Computed values

We ran PBEsol on AgCuNi₈ (No. 83) (on the lattice of Pt8CuAg) and found that its magnetic moment is 0.52 Bohr magnetons per atom.
When GeSi (No. 187) (+0.75% biaxial strain in the (10-10) plane) is calculated with GFN1-xTB (tight binding) (remark: without LO-TO splitting), the highest optical phonon frequency at Γ is 359 1/cm. Experimentally, Si0.5Ge0.5 (diamond-type random alloy, Fd-3m) has a highest zone-centre phonon of 490 cm⁻¹ (film, 300 K, Raman scattering).